HISS predicts that dimagnesium tricarbide (Mg2C3) (space group C2/m) has a calculated band gap of 2.7 eV.
HSE06 gives Mg2SeTe (space group R-3m) (under biaxial strain of -1.6% in the (0001) plane) a calculated band gap of 1.0 eV.
Experimentally, In0.5Al0.5P (zincblende random alloy, F-43m) has a smallest direct gap of 2.6 eV (film, low-temperature optical absorption). GW (G0W0@r2SCAN) predicts that InAlP2 (space group P3m1) (-0.75% uniaxial strain along [0001]) has a calculated band gap of 2.3 eV.
r2SCAN+SOC predicts that Ga2Mg4BaSi (space group P4/mmm) has a calculated band gap of 0.0 eV.
LDA predicts that AlInPAs (space group P3m1) has a calculated band gap of 1.0 eV.
LDA gives HfNb3Ru2Zn2 (space group I4mm) a calculated band gap of 0.0 eV.
r2SCAN gives Sc4BSe3 (space group Cmmm) a calculated band gap of 0.0 eV.
DD-RSH-CAM gives AlSc5N6 (space group Pmmm) a calculated band gap of 1.4 eV.
TPSS gives L10 CuAu (space group P4/mmm) (uniaxial [110] strain of +2%) a calculated band gap of 0.0 eV.
HSE06 gives CuBOSe (space group Cc) a calculated band gap of 2.2 eV.
r2SCAN gives Cd2BaRb2O4 (space group C2/m) a calculated band gap of 1.8 eV.
As measured, CdTe (F-43m) has a band gap of 1.5 eV (bulk). SCAN+rVV10 predicts that cadmium(II) telluride (CdTe) (space group P42/mnm) has a calculated band gap of 1.1 eV.